{"formula": "BiFe2AlO6", "sg": "R3", "xc": "LDA", "harmonic average of the effective mass of holes over crystal directions [m_e]": 1.741, "maximum atom-resolved spin moment [μB]": 3.567}
{"formula": "ordered CdS0.5Se0.5", "sg": "No. 156", "case": "-2.4% biaxial strain parallel to (0001)", "xc": "r²SCAN", "theoretical minimum direct energy gap [eV]": 1.041}
{"formula": "IrIn6Si2O8", "sg": "No. 225", "xc": "SevenNet-0 (machine-learned potential)", "bulk modulus B_0 [GPa]": 87}
{"formula": "AsSbSeTe2", "case": "ultrathin sheet", "xc": "PBE", "remark": "without LO-TO splitting", "highest Γ-point phonon frequency [cm-1]": 197}
{"formula": "rutile SnO2", "xc": "PBEsol", "unit cell dimension a [Å]": 4.770, "c [Å]": 3.213, "D_calc [g/cm3]": 6.846, "average distance from each atom to its closest neighbor [Å]": 2.066, "measured": "a = 4.738, c = 3.188 Å (rutile, 299 K, X-ray diffraction), density = 6.8 g/cm³ (cassiterite (rutile type))"}
{"formula": "trigonal Se", "sg": "No. 154", "case": "+1.6% (0001) biaxial strain, out-of-plane dimension fixed", "xc": "PET-MAD-S 1.6+D3(BJ) (machine-learned potential)", "remark": "doubtful: it relaxed to a cell whose proportions differ from the given one's by over 8%; without LO-TO splitting", "highest Γ-point phonon frequency [cm-1]": 224, "measured": "unstrained Se (trigonal, P3121): highest zone-centre phonon = 237 cm⁻¹ (A1 mode, Raman scattering)"}
{"formula": "fcc Fe", "xc": "PBE", "remark": "not the ground state", "average DOS within approximately ±0.2 eV of the Fermi level [states/eV per atom]": 1.478, "Fermi-surface average of v_F [10⁵ m/s]": 3.755, "spin polarization near the Fermi level [%]": 15.23, "Voigt–Reuss–Hill shear modulus [GPa]": 139.2, "Hill Young's modulus E_H [GPa]": 342.2, "single-crystal elastic constant C11 [GPa]": 334.8, "measured": "Young's modulus = 120 GPa (austenite (fcc), 1185 K, dynamic technique), C11 = 154 GPa (γ (fcc), single crystal, 1428 K, adiabatic, approximate); Fe (α, Im-3m): shear modulus = 82 GPa (293 K)"}
{"formula": "InPN2", "sg": "No. 156", "xc": "SevenNet-l3i5 (machine-learned potential)", "remark": "doubtful: it relaxed to a cell whose proportions differ from the given one's by over 8%", "mean atomic volume [Å3/atom]": 14.4}
{"formula": "WMo2ReS8", "sg": "No. 156", "case": "+2% biaxial strain parallel to (0001)", "xc": "optB88-vdW", "remark": "doubtful: the average over energy may be far from the value at the Fermi level itself, and can even change the other way", "average DOS within approximately ±0.4 eV of the Fermi level [states/eV per atom]": 0.259}
{"formula": "InAl3P2Sb2", "sg": "No. 6", "xc": "PBE+D3", "mean atomic volume [Å3/atom]": 26.0}
{"formula": "Co2In2Al", "sg": "Cmce", "xc": "PBE", "unit cell dimension a [Å]": 5.400, "lattice parameter b [Å]": 18.09, "c [Å]": 6.543}
{"formula": "In2Ga2SSe3", "sg": "No. 156", "case": "+2% biaxial strain parallel to (0001)", "xc": "PBE+D3(BJ)", "strain-induced change in total energy [meV per atom]": 5.445, "mean in-plane stress σ_∥ (positive = tensile) [GPa]": 1.613}
{"formula": "BaSrNb2O6", "sg": "No. 123", "xc": "SevenNet-l3i5 (machine-learned potential)", "Voigt–Reuss–Hill shear modulus [GPa]": 72.64, "Hill Young's modulus E_H [GPa]": 190.5, "single-crystal elastic constant C11 [GPa]": 318.2, "single-crystal elastic constant C12 [GPa]": 94.85, "single-crystal elastic constant C13 [GPa]": 92.56, "single-crystal elastic constant C33 [GPa]": 316.2}
{"formula": "rutile MgF2", "sg": "No. 136", "case": "+0.8% [110] uniaxial strain", "xc": "PBE", "remark": "without LO-TO splitting", "highest Γ-point phonon frequency [cm-1]": 489, "measured": "unstrained MgF2 (P42/mnm): highest zone-centre phonon = 515 cm⁻¹ (polarized Raman scattering at room temperature)"}
{"formula": "YSc2AlN4", "sg": "No. 1", "case": "P1-type order, 58% pairs of dissimilar atoms", "xc": "PBE", "remark": "doubtful: it includes the strain energy of another functional's geometry", "formation energy per atom [eV/atom]": -1.52}
{"formula": "Ti3NiSi4", "sg": "No. 6", "case": "+1.5% [001] uniaxial strain", "xc": "MACE-MPA-0 (machine-learned potential)", "strain-induced change in total energy [meV per atom]": 0.843, "σ (uniaxial, tension positive) [GPa]": 1.309}
{"formula": "ordered Mg0.25Cd0.75O", "sg": "No. 215", "xc": "PBEsol", "theoretical minimum direct energy gap [eV]": 0.394}
{"formula": "Sr2CaCr6O12", "sg": "P-6", "xc": "PBE+U", "mean atomic volume [Å3/atom]": 11.4}
{"formula": "PbSnSSe", "sg": "No. 25", "case": "-3% [001] uniaxial strain", "xc": "LDA", "mean atomic volume [Å3/atom]": 25.1}
{"formula": "GeSiN2O", "sg": "No. 4", "case": "+2.4% (001) biaxial strain, out-of-plane dimension fixed", "xc": "PBEsol", "harmonic average of the effective mass of holes over crystal directions [m_e]": 3.728, "strain-induced change in total energy [meV per atom]": 12.57, "mean in-plane stress σ_∥ (positive = tensile) [GPa]": 6.539}
{"formula": "Co2PdNi3", "sg": "No. 156", "case": "-3% biaxial strain parallel to (0001)", "xc": "PBEsol", "lattice strain perpendicular to the (0001) planes [%]": 1.921}
{"formula": "Pt2Co2SiGe3", "sg": "No. 6", "xc": "revTPSS", "theoretical band gap [eV]": 0.00}
{"formula": "Ge2C3", "sg": "R3m", "xc": "rVV10", "average DOS within approximately ±0.2 eV of the Fermi level [states/eV per atom]": 0.158}
{"formula": "Ni3Au5", "sg": "No. 99", "xc": "PET-OMat-S (machine-learned potential)", "wavenumber of the lowest-lying optical phonon at the Brillouin zone centre (negative if imaginary) [cm-1]": 37.49}
{"formula": "Li4NCl", "sg": "No. 166", "xc": "PBEsol", "formation energy per atom [eV/atom]": -0.93}
{"formula": "open-framework Si (Si24)", "sg": "Cmcm", "xc": "spline MEAM (force field)", "bulk modulus B_0 [GPa]": 109, "measured": "bulk modulus = 91 GPa (powder, synchrotron X-ray diffraction in a diamond anvil cell)"}
{"formula": "Ga4AlP2As3", "sg": "No. 119", "xc": "PET-OMat-S (machine-learned potential)", "single-crystal elastic constant C44 [GPa]": 52.57}
{"formula": "Ag5InSbO6", "sg": "No. 149", "xc": "MACE-MPA-0 (machine-learned potential)", "formation energy per atom [eV/atom]": -0.86}
{"formula": "YB6", "sg": "No. 221", "xc": "SevenNet-l3i5 (machine-learned potential)", "mean atomic volume [Å3/atom]": 9.9}
{"formula": "ZrPdS4", "sg": "No. 10", "xc": "LDA", "wavenumber of the lowest-lying optical phonon at the Brillouin zone centre (negative if imaginary) [cm-1]": -114.2}
{"formula": "GaAl2N3", "sg": "No. 156", "xc": "WC", "theoretical band gap [eV]": 2.99, "measured": "GaAl2N3 (alloy, P63mc): band gap = 4.87 eV (film, optical transmittance and reflectance)"}
{"formula": "GaAs", "case": "P = 4 GPa", "xc": "r2SCAN+D3(BJ)", "mean atomic volume [Å3/atom]": 21.6, "measured": "GaAs (F-43m) at ambient pressure: volume = 22.59 Å³/atom (diffraction)"}